Calculated properties

compound; symmetry; case; lab value; functional; mean atomic volume [A^3/atom]
Sc2Se2Te; Immm; biaxially strained by -1% in the (001) plane; -; SCAN+rVV10; 26
Rh5Cu3; Cmmm; -; -; HSE; 13
In3GaAl3P7; R3m; biaxially strained by -1% in the (0001) plane; -; GGA-PBEsol; 22
Hf2Ni3CuAl2; P3m1; at 9 GPa; -; r²SCAN; 14
C12H10Cl2ZnN2O4; P-1; -; -; rVV10; 10
SnGe2SiSe8; P-4; biaxially strained by +1% in the (100) plane; -; GGA-PBEsol; 28
Ca5Bi2O2; P4/mmm; biaxially strained by +2.4% in the (001) plane; -; BLYP; 26
C12H4I4O2S4; P-1; -; volume 17.76 Å³/atom (300 K, diffraction); DFT-LDA; 15